Within PBE+D3(BJ), a 2D sheet of MoSeTe (R3m, rhombohedral) (thickness of 4 layers) is found to have a cleavage energy of 0.67 J/m^2.
TaBiBa2O6 (R-3, rhombohedral) was studied in PBE, where its cell length a equals 6.154 Å and its c equals 14.87 Å.
A 2D sheet of SnSSe (P2/m, monoclinic) (1 ML) was studied in PBE+D3(BJ), where its electron effective mass equals 0.34 m_0.
Within PBE, L10 PdNi (P4/mmm) is found to have a N(E) within ~0.2 eV of EF of 1.580 states/eV per atom, an avg. Fermi velocity vF of 2.929 10⁵ m/s, a spin polarization around the Fermi energy of -73.70 % and a maximum atom-resolved spin moment of 0.797 Bohr magnetons.
Experimentally, Ti (P63/mmc) has a work function of 4.33 eV (approximate). The (11-20) surface of α-Ti (P63/mmc) (8.8 Å film) was studied in PBE, where its work function equals 3.21 eV.
In the lab, HfO2 (phase not stated) shows an electron affinity of 2.5 eV. Within LDA, the (100) surface of HfO2 (Pca21) (10.5 Å film) is found to have a conduction band minimum below the vacuum level of 3.45 eV.
As measured, ZnO (P63mc) has an electron affinity of 4.5 eV. The (001) surface of rock-salt ZnO (Fm-3m) (6.5 Å film) was studied in HSE06@PBE, where its conduction band minimum below the vacuum level equals 4.26 eV.
The (1 1 1) surface of L12 NiFe3 (6.2 Å thin film) was studied in CHGNet 0.3.0 (machine-learned potential), where its surface energy equals 1.12 J/m^2.
A film, in (0001) orientation, of SiO2 (silicon dioxide) (film thickness ~7 Å) was studied in HSE06@PBE, where its E_vac − E_VBM equals 9.84 eV.
The (1 1 0) surface of ordered In0.5Ga0.5N (I-42d, tetragonal) (6.8 Å thin film) was studied in PET-OMAD-S (machine-learned potential), where its surface energy equals 1.60 J/m^2.
The (0001) surface of Ga2Li3 (R-3m, rhombohedral) (4.6 Å thin film) was studied in revPBE, where its N(E) within ~0.2 eV of EF equals 0.542 states/eV per atom.
Within LDA, the (1 1 0) surface of AlNiCoRu (F-43m, cubic) (8.1 Å thin film) (remark: doubtful) is found to have a work function of 4.97 eV.
ordered Ta0.5Nb0.5N (Imm2, orthorhombic) was studied in PBEsol, where its average volume per atom equals 10.7 A^3/atom.
In the lab, the (110) surface of Fe (Im-3m) shows a work function of 5.12 eV ((110) face). Within r2SCAN, the (1 1 0) surface of bcc iron (9.9 Å thin film) is found to have a work function of 4.88 eV.
Within PBEsol+D3(BJ), BiSrSbO6 (P312, trigonal) is found to have a formation energy of -1.65 eV atom⁻¹.
Within HSE06, the (11-20) surface of GaAlNP (P3m1) (7.0 Å film) is found to have an E_vac − E_VBM of 5.83 eV.